Computed values

Within LC-ωPBE-D3(BJ)/SMD//B3LYP-D4, the aqueous oxidation of the Si-H bond of Si(GeH3)(SiH3)2-H (a cluster model of SiGe) by peracetic acid (3 further explicit waters, etchant at 1 mol/L, one-step oxidation) (remark: this method missed its lab check) is found to have a Gibbs energy of the reactant complex relative to the separated reactants (25 °C) of 20.3 kJ/mol, a Gibbs energy of the transition state relative to the separated reactants (Si-O forms, H-O forms, Si-H breaks, O-O breaks and 2 H transfers, 25 °C) of 163.0 kJ/mol and a Gibbs energy of the product complex relative to the separated reactants (25 °C) of -389.3 kJ/mol. Within ωB97M-V//ωB97X-D3(BJ), the homogeneous gas reaction Al(C2H5)3 + CH3 → Al(C2H4)(C2H5)2 + CH4 (abstraction route) (remark: this method missed its lab check on activation energies) is found to have an activation enthalpy at 298 K (from separated reactants, doublet path) of 39.4 kJ/mol. tetragonal WSi2(112) slab with Si termination and a SiH adsorbate layer (supercell area of 1.24 nm²) was studied in RPBE//rev-vdW-DF2 (remark: not checked against measurements; at best metastable in rev-vdW-DF2), where its mean formation energy per adsorbate (14.5 per nm², against SiH4(g) and H2(g)) equals 0.49 eV. Within RPBE, an N atom in an interstitial site at the Σ5 (210) symmetric tilt grain boundary with tilt axis [001] in L12 Al3Sc (solute coverage of one atom per 1.12 nm²) (remark: not checked against measurements) is found to have a Rice-Wang change in the work of separation per solute atom (negative if embrittling) (solute at its most stable site on either fracture surface) of -0.61 eV. polar orthorhombic (Pca21) HfO2 with Sr on 3.12% of the cation sites and compensating vacancies on 1.56% of the O sites (clamped to the polar phase's (111) plane at +2% biaxial strain, in its own lowest orientation, one quasi-random Hf31SrO63 cell) was studied in LDA (remark: not checked against measurements), where its energy relative to the polar Pca21 film equals 0.0 meV per formula unit. Within scalar-relativistic r2SCAN, an isolated pair of neutral Co and Tc atoms (lowest electronic state found) is found to have a highest occupied orbital energy (0.6 Å apart) of -4.61 eV, a highest occupied orbital energy (0.7 Å apart) of -4.31 eV, a highest occupied orbital energy (0.8 Å apart) of -4.37 eV, a highest occupied orbital energy (0.9 Å apart) of -4.46 eV, a highest occupied orbital energy (1 Å apart) of -3.64 eV and a highest occupied orbital energy (1.1 Å apart) of -3.57 eV. Experiment gives TiSi2 (Cmcm) a = 3.55, b = 13.49, c = 3.55 Å (film, X-ray diffraction, on the paper's own axes). Within r2SCAN, TiSi2 in Cmcm is found to have a lattice constant a of 3.530 Å, a lattice constant b of 13.537 Å and a lattice constant c of 3.567 Å. The etch step *Ga + *OH + HCl(g) → *Ga-Cl + H2O(g) (HCl turning OH into H2O) on hydroxylated β-Ga2O3(010), with 5.8 terminal OH and 5.8 bridging OH per nm² (1.37 nm² cell) was studied in r2SCAN+rVV10 (remark: not checked against measurements; no saddle was found), where its activation barrier (from the start of the path) equals 0.00 eV and its overall barrier (largest rise from any state to a later one, desorption included) equals 0.90 eV. F_i defect in amorphous In-Ga oxide, cation ratio In:Ga = 1:1 (fluoride site at q = -1, F–Ga bond lengths 1.96 and 1.96 Å, Fermi level at the CBM, referenced to ½F2) was studied in r2SCAN (remark: a learned potential made the glass; not checked against measurements; one site in one model), where its formation energy (charge -1) equals -2.76 eV. Randomly distributed Pt vacancies in Pt2Si in I4/mmm (concentration 9% on the platinum sublattice, 6.1 per 100 sites overall, frozen ions, orientationally averaged) was studied in LDA + Kubo-Greenwood on PBEsol geometries (remark: not checked against measurements; spin-orbit coupling, which is left out, would probably raise it; even the perfect host changes shape in PBEsol, so it may not keep this structure), where its residual resistivity equals 47.3 μΩ cm and its residual resistivity per defect concentration equals 7.8 μΩ cm per % of sites. Within ωB97M(2)//PBE0-D3(BJ), the gas-phase reaction Zr(MeCp)2Me(OMe) + HF → Zr(MeCp)MeF(OMe) + MeCpH (remark: not checked against measurements) is found to have a reaction enthalpy at 298 K of -20.7 kJ/mol. H⁻ production by DEA to gas-phase CuHF with CuF as the neutral fragment was studied in CCSD(T)//ωB97X-D3(BJ) (remark: not checked against measurements), where its thermochemical threshold energy at 0 K equals 1.09 eV. gaseous Nb(NEt2) (name: (diethylamido)niobium) was studied in B2GP-PLYP-D3(BJ)//ωB97X-D3(BJ) (remark: not checked against measurements; spin-contaminated), where its vertical electron affinity equals 0.36 eV, its adiabatic electron affinity equals 0.47 eV and its anion vertical detachment energy equals 0.49 eV. The Si self-interstitial in CoSi in P2_13 was studied in RPBE + transition-state theory with r2SCAN vibrations (remark: the same calculation in r2SCAN missed its lab check on diffusion in compounds; its lowest form is Si on Co's site plus Co interstitial), where its log10 of the defect's own diffusion coefficient in cm²/s at 300 °C equals -6.9. Within HSE06 on r2SCAN geometries, an In atom (neighbours O at 2.04, 2.17, 2.28, 2.45 and 2.47 Å; nearest metal Zn at 2.80 Å; 2.12 Å from the defect) with the most spin in its sphere at an O vacancy holding one H (charge 0; as H on metal; the missing O was bonded to 1 In and 2 Zn; nearest metals Zn at 1.3 Å, Zn at 2.1 Å, In at 2.1 Å, Ga at 3.1 Å and Zn at 3.7 Å) in low-density amorphous InGaZnO4 (5.53 g/cm³) (remark: not checked against measurements; a learned potential made the glass; it may ionize in a larger cell; this method's Ga and In couplings were 30 to 70% too small in two measured radicals; the isotropic part lacks core polarization; this form is never the stable one in HSE06) is found to have an isotropic ¹¹⁵In hyperfine coupling of 4472 MHz, a principal ¹¹⁵In hyperfine value (smallest in size) of 4400 MHz, a principal ¹¹⁵In hyperfine value (middle in size) of 4408 MHz and a principal ¹¹⁵In hyperfine value (largest in size) of 4609 MHz. Within PBEsol, antipolar Pbca-ZrO2 with 6.25% of the host cations replaced by gadolinium and 6.25% by niobium (cell and ions relaxed to zero stress, single Zr28Gd2Nb2O64 SQS cell) (remark: not checked against measurements) is found to have a shortest edge of the pseudocubic cell of 5.036 Å, a middle edge of the pseudocubic cell of 5.085 Å and a longest edge of the pseudocubic cell of 5.255 Å. Within rev-vdW-DF2, the reaction H2O* + O* → 2 OH* on Si-terminated Mo3Si(110) (remark: this method missed its lab check; a lower minimum lies just before the saddle; the top lies below the separated reactants or products) is found to have an activation barrier from the separately adsorbed reactants of -0.20 eV. A Zn atom (bonded to 5 O; 1.84 Å from the defect) at an O vacancy (charge 0; the missing O was bonded to 1 In and 3 Zn; nearest metals In at 1.7 Å, Zn at 1.8 Å, Zn at 1.9 Å, Zn at 2.3 Å and Zn at 3.4 Å) in amorphous In-Zn-O with In:Zn = 1:3 was studied in r2SCAN (remark: such values missed their lab check; a learned potential made the glass), where its quadrupole coupling C_Q of ⁶⁷Zn equals 10.1 MHz and its field-gradient asymmetry η equals 0.43. Within LAK on r2SCAN geometries, an O atom (bonded to 3 In and 1 Ga; 2.73 Å from the defect) at an O vacancy holding two H (charge +2; as one H on metal and a hydroxyl; the missing O was bonded to 4 In; nearest metals In at 2.1 Å, In at 2.2 Å, In at 2.3 Å, In at 2.6 Å and In at 3.6 Å) in amorphous In-Ga-O with In:Ga = 2:1 (remark: such values missed their lab check; a learned potential made the glass) is found to have a quadrupole coupling C_Q of ¹⁷O of 2.53 MHz. the 4-formula-unit SrTiO3 perovskite supercell with 1 Hf substituted for Ti (stress-free, space group P1, pseudocubic axes a ≤ b ≤ c, single domain at 0 K and fixed strain) was studied in PBEsol (remark: the same calculation in r2SCAN+rVV10 missed its lab check; functionals disagree over twofold along one direction; the cell is polar, so this may be a frozen ferroelectric's response; omits the quantum motion that keeps real SrTiO3 non-polar), where its mean static permittivity equals 97.3, its static permittivity along a equals 120, its static permittivity along b equals 119 and its static permittivity along c equals 52.7. Within transition-state theory on HSE06-D3(BJ)//r2SCAN+rVV10, Mo(CO)6 adsorbed on a full inhibitor layer of butanoic acid (bound by nPrCOOH + NH2* → C4H7O2* + NH3; 4.3 per nm²) on a-Si3N4 with an areal density of 4.3 per nm² for NH2 and 4.3 per nm² for NH (A = 1.16 nm², P = 10 Pa) (remark: not checked against measurements; one patch of a glass that a learned potential made; the slab has a lower form; with estimated vibrations) is found to have a log10 of the equilibrium fractional coverage by the intact molecule, ignoring reactions (250 °C) of -8.3. Within r2SCAN, F at the Cu/TaN coincidence phase boundary, (111) plane of Cu against the Ta-terminated (0001) plane of WC-type TaN (1 solute per 0.66 nm², 4:3 surface unit cell match, twist angle 30°, TaN strain -0.6% and -0.6%) (remark: this method missed its lab check; an idealized interface, with no sites tried inside the TaN; the two sides sheared, so it depends on the coverage; the host has moments that may be an artifact; the conductor would break within itself first) is found to have a Rice-Wang change in the work of separation per solute atom (negative if embrittling) (solute on the TaN fracture surface) of -3.68 eV and a change in the work of separation per area (solute on the TaN fracture surface) of -0.89 J/m². Within rev-vdW-DF2//r2SCAN+rVV10, the reaction InCH3(g) + NH2* → NH(InH(CH3))* (insertion in a surface bond) at a surface Ga atom on GaN(0001) with H background coverage around the reaction site (75% H coverage of the top-layer atoms, H bonded to a neighbouring Ga, lateral cell area 1.05 nm²) (remark: not checked against measurements; the surface rearranged as it relaxed) is found to have an activation barrier (from the adsorbed state) of 2.90 eV, a transition-state energy (relative to the separated reactants) of 0.57 eV and a reverse barrier of 1.67 eV. Al0.67Sc0.33N (wurtzite), In content 8.33% of cation sites (zero external stress, single Al28Sc16In4N48 SQS cell, concerted ferroelectric switching via layered hexagonal geometry) was studied in r2SCAN+rVV10, where its mean travel of the anions relative to the cations equals 1.088 Å and its effective charge of an anion over its travel equals -3.01 e. the gas-phase reaction SnCl3(OtBu) → SnCl2(OtBu) + Cl was studied in a collision-limit estimate on CCSD(T)//PBE0-D3(BJ) (remark: not checked against measurements), where its log10 of an upper bound on the high-pressure rate constant in s⁻¹ (200 °C) equals -21.6, its log10 of an upper bound on the high-pressure rate constant in s⁻¹ (300 °C) equals -14.8 and its log10 of an upper bound on the high-pressure rate constant in s⁻¹ (400 °C) equals -10.1. C replacing O in monoclinic HfO2 in P2_1/c (charge +3, spin 1/2, on the O site with 3 Hf at a mean 2.08 Å, about C1 symmetry, nucleus: Hf with 7 O at 2.07 to 2.20 Å, 2.91 Å from the atom with the most spin) was studied in HSE06, where its net spin on the atom (in its Voronoi cell) equals 0.008 electrons, its net p spin on the atom (in its PAW sphere) equals 0.001 electrons and its net d spin on the atom (in its PAW sphere) equals 0.006 electrons. ion-pair production in the gas phase (e + GeClBr3 → GeBr3⁺ + Cl⁻ + e) was studied in r2SCAN-D4//ωB97X-D3(BJ) (remark: not checked against measurements), where its thermochemical threshold energy at 0 K equals 8.17 eV. Within ωB97M-V//ωB97X-D3(BJ), the gas-phase dissociation AsCl2(SMe)⁺ → AsCl2 + SMe⁺ (remark: not checked against measurements) is found to have a dissociation energy at 0 K of 2.50 eV. The band of the Si-Cl stretch of Cl bonded to Si (mixed with the motion of the slab's own bonds; one mode per cell) at the reacting site after the step BCl3(g) → BCl2* + Cl* (at the two atoms of one dimer (bare Si and bare Si)) on Si (001) (2×1 phase, H-capped elsewhere) (2.4 nm² surface cell) was studied in rev-vdW-DF2 (remark: not checked against measurements; the product may have lower forms), where its infrared intensity (per cell, field normal to the surface) equals 16 km/mol. Within PBEsol, HfO2 (polar orthorhombic Pca2₁) doped with La on 6.25% of the cation sublattice and charge-balanced by vacancies on 1.56% of O sites (film orientation (001), biaxial strain -2%, alloy model: one Hf30La2O63 SQS, domain state: single, tensor axes: 1 = long axis, 3 = P direction from the fluorite reference) (remark: not checked against measurements) is found to have an elastic constant C44 of 88 GPa, an elastic constant C55 of 89 GPa and an elastic constant C66 of 128 GPa. Within scalar-relativistic LDA, an isolated pair of neutral Li and Y atoms (lowest electronic state found, relative to the separate atoms) (remark: not checked against measurements) is found to have an interaction energy (0.1 Å apart) of 8114.4 eV, an interaction energy (0.125 Å apart) of 5617.8 eV, an interaction energy (0.15 Å apart) of 4065.0 eV, an interaction energy (0.2 Å apart) of 2350.2 eV, an interaction energy (0.25 Å apart) of 1510.1 eV and an interaction energy (0.3 Å apart) of 1044.3 eV. An O atom (bonded to 2 In and 1 Ga; to 2 In and 2 Ga without the defect; 3.34 Å from the defect) at an O vacancy holding two H (charge +2; as one H on metal and a hydroxyl; the missing O was bonded to 1 In, 1 Ga and 1 Zn; nearest metals Ga at 1.8 Å, Zn at 2.1 Å, In at 2.1 Å, Ga at 3.0 Å and Zn at 3.6 Å) in amorphous In-Ga-Zn-O (In:Ga:Zn = 2:1:1) was studied in r2SCAN (remark: not checked against measurements; a learned potential made the glass; includes a lasting rearrangement of the glass; without the cell's charged background, about 0.2 eV higher per unit of positive charge; with the core hole its sign may differ), where its initial-state O 1s binding-energy shift (relative to its element's mean in the defect-free film) equals 0.09 eV and its initial-state O 1s binding-energy shift (relative to the same atom without the defect) equals 0.20 eV.